DFT results

WNbS3Se (space group P3m1) by GFN1-xTB (tight binding) => average volume per atom 17 Å³/atom
cubic GeTe (space group Fm-3m) by DFT-PBEsol => average volume per atom 26 Å³/atom [experiment: volume = 26.81 Å³/atom (diffraction)]
Hf2PtNiGe2 (space group P-4m2), +1% biaxial strain in the (001) plane by DFT-PBE => average volume per atom 18 Å³/atom
tungstenite (WS2) (space group P63/mmc) by rev-vdW-DF2 => average volume per atom 18 Å³/atom [experiment: volume = 17.68 Å³/atom (diffraction)]
GdBi2O4I (space group P4/mmm), at 4 GPa by PET-OMat-S (machine-learned potential) => average volume per atom 18 Å³/atom [experiment: GdBi2O4I (P4/mmm) at ambient pressure: volume = 18.45 Å³/atom (diffraction)]
Ni2TeCS2 (space group P21), under biaxial strain of -0.5% in the (001) plane by PET-OMat-S (machine-learned potential) => average volume per atom 16 Å³/atom
MgNi3O4 (space group R-3m), -2.4% biaxial strain in the (11-20) plane by rigid-ion Morse (force field) => average volume per atom 9 Å³/atom
bilayer Ruddlesden-Popper Mo2Sr3O7, under biaxial strain of -2% in the (001) plane by PET-OMAD-S (machine-learned potential) => average volume per atom 13 Å³/atom
Pb2MgTeO6 (space group I4/mmm) by PET-OMat-S (machine-learned potential) => average volume per atom 13 Å³/atom [experiment: Pb2MgTeO6 (Fm-3m): volume = 12.79 Å³/atom (diffraction)]
barium aluminum tin oxide BaAl2SnO6 (space group I-42m) by SevenNet-0 (machine-learned potential) => average volume per atom 11 Å³/atom
cobalt silicide Co2Si (space group P63/mmc), at 6 GPa by DFT-PBEsol => average volume per atom 10 Å³/atom [experiment: Co2Si (Pnma) at ambient pressure: volume = 10.89 Å³/atom (diffraction)]
copper oxide CuO2 (space group Fd-3m) by SevenNet-0 (machine-learned potential) => average volume per atom 12 Å³/atom [experiment: CuO2 (Fmmm): volume = 18.93 Å³/atom (diffraction)]
K2PbSnBr6 (space group P4/mmm) by PET-OMat-S (machine-learned potential) => average volume per atom 41 Å³/atom
gallium aluminum phosphide GaAl4P5 (space group Imm2) by DFT-r2SCAN => average volume per atom 21 Å³/atom
Ba2ZrSnO6 (space group P4/mmm) by rigid-ion Morse (force field) => average volume per atom 14 Å³/atom
magnesium scandium boride MgScB4 (space group Pmmm) by DFT-PBEsol => average volume per atom 10 Å³/atom